Calculated properties

At the HSE06@PBE level, trigonal Mo2S3Se [No. 156] shows a calculated band-gap energy of 1.16 eV. In experiments on Mo2S3Se (alloy, P63/mmc), the optical gap is 1.79 eV (1 layer, photoluminescence).
At the HSE06 level, wurtzite SiC (+1% (0001) biaxial strain) shows a calculated band-gap energy of 3.43 eV. When unstrained SiC (2H, P63mc) is measured, the band gap is 3.2 eV.
According to TPSS, tetragonal MnTiSr2O6 [No. 123] (remark: not the ground state) has a calculated band-gap energy of 0.00 eV.
At the LAK level, Zr2GeSiS2 [P-4m2] (-0.8% biaxial strain in the (001) plane) shows a calculated band-gap energy of 0.00 eV.
At the LDA level, cubic SnBaO3 [No. 221] shows a calculated band-gap energy of 0.98 eV. In experiments on it, the band gap is 3.1 eV (perovskite).
At the HSE06@PBE level, orthorhombic NaTaO3 [Pnma] (+2% uniaxial strain along [001]) shows a calculated band-gap energy of 4.31 eV. Experimentally, unstrained NaTaO3 (orthorhombic, Pnma) has a band gap of 4.1 eV (direct).
According to PBE, cubic SnSi7 [No. 215] (+1% (001) biaxial strain) has a calculated band-gap energy of 0.17 eV.
According to HSE06@PBE, rhombohedral ZrIn2PbO6 [No. 155] has a calculated band-gap energy of 3.32 eV.